DFT results

TiRuAs (space group P-62m) was studied in OFR2, where its volume per atom equals 15 Å³/atom.
hexagonal zinc monosulfide was studied in Stillinger-Weber (force field), where its volume per atom equals 20 Å³/atom. As measured, ZnS (P63mc) has a volume of 19.81 Å³/atom (diffraction).
Co6Hf4CdMg3 (space group Pm) was studied in GGA-PBEsol, where its volume per atom equals 16 Å³/atom.
Within SevenNet-l3i5 (machine-learned potential), Sr2CuAuO4 (space group C2/m) is found to have a volume per atom of 16 Å³/atom.